crystal	symmetry	system	measured	functional	remark	result
Zn6Se4TeS	C222	-	-	HSE06 hybrid DFT	-	computed band gap 2.34 eV
LaNiBi2	P4/nmm	-	-	DFT (PBEsol)	-	computed band gap 0.00 eV
As4GeS8	F-43m	at 3 GPa	-	rSCAN	-	computed smallest direct gap 1.661 eV
ordered W0.5Mo0.5Se2	Pm	-	-	rev-vdW-DF2	-	formation energy from the elements -0.62 eV/atom
Ba4Al6O12Se	I-43m	-	-	MACE-MPA-0 (machine-learned potential)	-	polycrystalline longitudinal sound velocity 5.742 km s⁻¹; aggregate shear-wave velocity VS 3.177 km s⁻¹; Debye temperature from elastic constants 391.4 K
Rh6Pt	C2/m	+1.6% uniaxial strain along [010], other dimensions held	-	HSE06 hybrid DFT	-	computed band gap 0.00 eV
TaPt2Pd	Pmmn	+1.6% biaxial strain in the (001) plane	-	SevenNet-l3i5 (machine-learned potential)	-	cell volume per atom 16.1 Å^3/atom
BaMg2LaCo	P4/mmm	-	-	SevenNet-l3i5 (machine-learned potential)	-	cell volume per atom 29.5 Å^3/atom
BaV5O8	P4/m	on the lattice of BaNb5O8	-	r2SCAN+D3(BJ)	-	electronic density of states near the Fermi level (within about 0.4 eV) 0.314 states/eV per atom
FeCo3Pd	P-1	P-1 order with 75% unlike pairs	-	HSE06 hybrid DFT	doubtful: it includes the strain energy of another functional's geometry	energy relative to the Cm ordering 1.251 meV atom⁻¹
RbF5	I41/amd	on the lattice of KF5	-	DFT (PBEsol)	-	harmonic mean of the directional hole effective masses 0.598 m0
Hf2Ir2Co2InPb	P-4m2	-	-	TPSS	-	cell volume per atom 16.6 Å^3/atom
SrMnCdP	P4/nmm	-	-	DFT (PBEsol)	-	formation energy from the elements -0.57 eV/atom
cubic perovskite KUO3	-	-	-	HSE06 hybrid DFT	-	net spin moment 0.20 μ_B/atom
Ta3Nb2CrC6	P3m1	-3% uniaxial strain along [1-100]	-	r2SCAN meta-GGA	-	net spin moment 0.18 μ_B/atom
barium titanium selenide (BaTiSe3)	P3m1	-	BaTiSe3 (P31c): band gap 0.2 eV (lowest absorption edge in polarised infrared transmission)	GW (G0W0@PBEsol)	-	computed band gap 1.13 eV
In2BiTe	P4/mmm	on the lattice of In2BiSe	-	optB86b-vdW	-	electronic density of states near the Fermi level (within about 0.2 eV) 0.356 states/eV per atom; average band velocity magnitude at EF 9.937 10⁵ m/s
Ca2Au6In	Fm-3m	-	-	PET-MAD-S 1.6 (machine-learned potential)	-	cell volume per atom 22.7 Å^3/atom
Sr2VNbO6	C2/m	spins alternating (001) planes	-	DFT (PBEsol)	-	net spin moment 0.00 μ_B/atom
ordered Ge0.125Si0.875	R-3m	-	-	GFN1-xTB (tight binding)	-	computed smallest direct gap 0.933 eV
In3TeSeS2	P-1	P-1 order with 60% unlike pairs	-	PET-MAD-S 1.6 (machine-learned potential)	-	formation energy from the elements -0.60 eV/atom
Hg2ZnTe3	P-3m1	-	-	LDA (VWN)	doubtful	electronic density of states near the Fermi level (within about 0.2 eV) 0.531 states/eV per atom
lanthanum metal (La)	I4/mmm	-	-	DFT (PBEsol)	doubtful	average nearest-neighbor distance ⟨dNN⟩ 3.622 angstrom; lattice parameter c 5.083 angstrom
Mg3InHf4Co6	Pm	-	-	PET-OMat-S (machine-learned potential)	-	cell volume per atom 16.4 Å^3/atom